compound; space group; method; formation energy [eV/atom]; measured
Ag3InSe2I2; P-4m2, No. 115; r2SCAN+rVV10; -0.4; -
Sb2(AsO4)(PO4); P2_1/m, No. 11; DFT (r2SCAN); -1.7; -
CuAu5; P4/mmm; DFT (r2SCAN); 0.0; -
ScMo2B6; R-3m, No. 166; DFT (r2SCAN); -0.6; -
ThRu4P12; Im-3, No. 204; DFT (r2SCAN); -0.8; -
NaSr2SbO; Pmma, No. 51; DFT (r2SCAN); -1.8; -
niobium monoxide (NbO); Pm-3m, No. 221; DFT (r2SCAN); -2.2; formation enthalpy -405.8 kJ/mol (298 K)
YCu2ScTe4; P2/m; hybrid DFT (HSE06); -1.0; -
Rb3GaO3; C2/m, No. 12; hybrid DFT (HSE06); -1.6; -
Lu4Nb3VO16; P2, No. 3; r2SCAN+rVV10; -3.4; -
CsHgScSe3; P2_1/m, No. 11; r2SCAN+rVV10; -1.3; -
Hf3Zr3ReBi2; Amm2, No. 38; DFT (r2SCAN); -0.3; -
Hf2Rh; Fd-3m; DFT (r2SCAN); -0.6; formation enthalpy -201 kJ/mol (give or take 0.016)
SbAsO4; P2_1/m, No. 11; rev-vdW-DF2; -1.3; -
NaTlO; R3m, No. 160; DFT (r2SCAN); -1.1; -
NaLi3Zn2I8; P-4, No. 81; r2SCAN+rVV10; -1.1; -
KSi2P3; C2/c, No. 15; r2SCAN+rVV10; -0.4; -
Sc2HfSe4; Pm, No. 6; r2SCAN+rVV10; -1.8; -
CuSH; P-3m1; HSE06+D3; -0.1; -
Zn2In2S5; R3m, No. 160; r2SCAN+rVV10; -0.8; -
HfSnN2; P4/nmm, No. 129; hybrid DFT (HSE06); -0.7; -
Na3Li2IO6; C2/m, No. 12; DFT (r2SCAN); -1.5; -
LiUO2(BO3); P1, No. 1; DFT (PBEsol); -2.7; -
molybdenum trioxide (MoO3); Cc, No. 9; DFT (r2SCAN); -2.1; MoO3 (orthorhombic, Pnma): formation enthalpy -745 kJ/mol (298 K)
Li2BaBi2; I4/mmm, No. 139; DFT (r2SCAN); -0.8; -
BaPdBi2; Cmcm, No. 63; DFT (r2SCAN); -0.8; -
FeGa2Te4; I-4, No. 82; r2SCAN+rVV10; -0.3; -
Li3Rh4H4; P-6m2, No. 187; DFT (r2SCAN); -0.1; -
TlPb2Nb3O10; C2/m; DFT (r2SCAN); -2.4; -
NaBaIrH6; F-43m, No. 216; DFT (r2SCAN); -0.6; -
Tl3(HPO3)(OH); R3, No. 146; r2SCAN+rVV10; -1.3; -
Li5AgAs2; P-6m2, No. 187; hybrid DFT (HSE06); -0.7; -